HgTe (mercury telluride) (P6_3/mmc); DFT (PBE) (remark: doubtful); unit cell dimension a: 4.868 Å; cell parameter along the c axis: 7.370 Å
Th2Pd (I4/mcm); r2SCAN+SOC; density of states within about 0.2 eV of the Fermi energy: 0.990 states/eV per atom
PbSSeZn (Amm2); rev-vdW-DF2; density: 6.737 g/cm3; mean nearest-neighbor separation: 2.635 Å; unit cell dimension a: 3.665 Å; length of lattice vector b: 3.664 Å; cell parameter along the c axis: 14.08 Å; average nearest-neighbor distance at the 5-coordinate Zn site: 2.617 Å
half-Heusler titanium cobalt antimonide; rev-vdW-DF2 (remark: doubtful); hole effective mass m_h* harmonically averaged over directions: 0.774 m_e [experimental value: hole mass = 1.9 m_e (half-Heusler C1b, single crystal, heavy holes, ARPES)]
Fe2SSe, 2D sheet, uniaxial ε = +1.5% along the shortest lattice translation; DFT (PBE) (remark: doubtful: the k-mesh, or the interpolation on it, may be too coarse); work function Φ: 4.54 eV
NbMo3C2N2 (Pm); DFT (r2SCAN); unit cell dimension a: 5.030 Å; length of lattice vector b: 2.909 Å; cell parameter along the c axis: 5.725 Å; density: 8.579 g/cm3; mean nearest-neighbor separation: 2.187 Å; β (conventional cell): 90.03 deg
Zr2Ge2TeO (P4mm); MACE-MPA-0 (machine-learned potential); lowest zone-center optical phonon frequency (negative if imaginary): -211.8 cm⁻¹
Fe2HfO6Ti (R3); PBE+U; net magnetic moment μ: 0.80 μB per atom
Bi2CdSi (P3m1); DFT (PBE); density of states within about 0.2 eV of the Fermi energy: 0.464 states/eV per atom; ⟨v_F⟩: 4.243 10⁵ m/s
Al5As2Sb3 (I-4m2); PET-MAD-S 1.6 (machine-learned potential); G_Hill: 33.12 GPa; Hill Young's modulus E_H: 83.18 GPa; elastic constant C11: 106.0 GPa; elastic constant C12: 22.16 GPa; elastic constant C13: 41.97 GPa; elastic constant C33: 86.80 GPa
C3N3Nb4Ta2 (P3m1); MACE-MPA-0 (machine-learned potential); formation energy per atom: -0.78 eV per atom
MoS2Te2W (P-6m2); PBE+D3(BJ); unit cell dimension a: 3.316 Å; cell parameter along the c axis: 12.87 Å; density: 8.117 g/cm3; mean nearest-neighbor separation: 2.571 Å
FeCo2NiB4 (Pm); DFT (r2SCAN) (remark: doubtful: it includes the strain energy of another functional's geometry); formation energy per atom: -0.24 eV per atom
Ag6AuIn (P4/mmm); DFT (PBEsol); calculated bandgap: 0.00 eV
GePt8Si7 (Cm), biaxial ε_∥ = -0.5%, (010) plane; DFT (PBE); volume per atom: 15.5 Å³ per atom
Mg2Hg2Se3Te (Pm), on the lattice of Cd2Hg2Se3Te; HSEsol; calculated direct band gap: 0.810 eV
RhCo (R-3m); revPBE; volume per atom: 12.9 Å³ per atom
As4BaO12Sr (P2/m); PBE0@PBE; calculated direct band gap: 6.074 eV
MgLu2O4 (I4/mmm), on the lattice of MgSc2O4; DFT (PBEsol); hole effective mass m_h* harmonically averaged over directions: 1.206 m_e
Pb2SeTe (P2/m), P4/mmm atomic arrangement; DFT (LDA) (remark: doubtful: it includes the strain energy of another functional's geometry); ΔE vs. Pm order: 23.98 meV/atom
InSbTe3 (C2/m); r2SCAN+rVV10 (remark: doubtful); density of states within about 0.2 eV of the Fermi energy: 0.244 states/eV per atom
CsNb2O7Tl (P4/mmm), P = 8 GPa; DFT (PBE); calculated bandgap: 0.00 eV
Pd2SeTe (P-6m2), biaxial ε_∥ = -2%, (0001) plane; PBE+SOC; density of states within about 0.2 eV of the Fermi energy: 0.543 states/eV per atom
GeMoSi (I4mm); DFT (r2SCAN) (remark: doubtful); density of states within about 0.2 eV of the Fermi energy: 0.083 states/eV per atom